Calculated properties

Within r2SCAN meta-GGA, LaCuGeH (space group P-3m1) is found to have a V/N of 17 Å³ per atom. Sr6PdPt (space group Fm-3m) was studied in DFT (PBE), where its V/N equals 55 Å³ per atom. Ag$_6$CaP (space group Cmcm, #63) was studied in r2SCAN meta-GGA, where its V/N equals 18 Å³ per atom. Within r2SCAN meta-GGA, CaHLi$_2$P (space group P4/mmm, #123) is found to have a V/N of 15 Å³ per atom. Br$_2$Cl$_4$Sn (space group P1, #1) (without spin polarization) was studied in r2SCAN+rVV10, where its V/N equals 32 Å³ per atom. Within DFT (PBEsol), N$_2$Pa (space group Fm$\bar{3}$m, #225) is found to have a V/N of 13 Å³ per atom. Within r2SCAN+D4, DySCl (space group Pmmn) is found to have a V/N of 27 Å³ per atom. Cs3AuCdH4 (space group I4/mcm) was studied in r2SCAN+rVV10, where its V/N equals 29 Å³ per atom. Within r2SCAN+U, AlCoNd$_2$O$_6$ (space group P2$_1$/c, #14) is found to have a V/N of 11 Å³ per atom. Within r2SCAN meta-GGA, AlF$_4$In (space group I4/mcm, #140) is found to have a V/N of 14 Å³ per atom. Within r2SCAN meta-GGA, Nb6Cu4Ga3 (space group P212121) is found to have a V/N of 15 Å³ per atom. Bi$_2$ILiSr (space group P4/nmm, #129) was studied in r2SCAN+rVV10, where its V/N equals 31 Å³ per atom. As$_2$SrZn$_2$ (space group P$\bar{3}$m1, #164) was studied in r2SCAN meta-GGA, where its V/N equals 22 Å³ per atom. Within HSE06 hybrid DFT, AlBiO$_6$Te (space group P$\bar{3}$1c, #163) is found to have a V/N of 12 Å³ per atom. BiTeTh (space group I4/mmm, #139) was studied in DFT (PBEsol), where its V/N equals 30 Å³ per atom. As$_2$HNa$_5$ (space group P4mm, #99) was studied in DFT (PBEsol), where its V/N equals 22 Å³ per atom. GaPt$_6$Zn (space group Fm$\bar{3}$m, #225) was studied in r2SCAN meta-GGA, where its V/N equals 15 Å³ per atom. Within r2SCAN+rVV10, aluminum metaborate (space group Iba2, #45) is found to have a V/N of 9 Å³ per atom. LaPtAl4Ge2 (space group R-3m) was studied in r2SCAN+rVV10, where its V/N equals 20 Å³ per atom. FSbSeSr (space group C2/m, #12) was studied in r2SCAN+rVV10, where its V/N equals 24 Å³ per atom. perovskite strontium hafnium sulfide was studied in r2SCAN meta-GGA, where its V/N equals 23 Å³ per atom. BaCdCl$_4$ (space group I4$_1$/a, #88) was studied in r2SCAN+D3, where its V/N equals 29 Å³ per atom. Within r2SCAN+rVV10, HgCdGeSe4 (space group I-4) is found to have a V/N of 26 Å³ per atom. Within r2SCAN+rVV10, TlCu2S2 (space group I4/mmm) is found to have a V/N of 19 Å³ per atom. In the lab, TlCu2S2 (I4/mmm) shows a volume of 19.09 Å³/atom (diffraction). Br$_2$CsH (space group P4/mmm, #123) was studied in DFT (PBEsol), where its V/N equals 37 Å³ per atom. CaGa$_2$O$_6$Si (space group P2$_1$, #4) was studied in r2SCAN meta-GGA, where its V/N equals 14 Å³ per atom. LiPt3 (space group P-6m2) was studied in r2SCAN meta-GGA, where its V/N equals 15 Å³ per atom. TlSn2Cl5 (space group I4/mcm) was studied in r2SCAN+rVV10, where its V/N equals 27 Å³ per atom. Within HSE06 hybrid DFT, Li5ZrTaO7 (space group C2/m) is found to have a V/N of 10 Å³ per atom. Within r2SCAN meta-GGA, ErInTe$_2$ (space group R$\bar{3}$m, #166) is found to have a V/N of 34 Å³ per atom. H$_2$Rh$_2$Zn (space group I4/mmm, #139) was studied in r2SCAN meta-GGA, where its V/N equals 9 Å³ per atom. Hg$_4$Mg$_6$P$_{10}$Sr$_5$ (space group C2/m, #12) was studied in r2SCAN meta-GGA, where its V/N equals 23 Å³ per atom.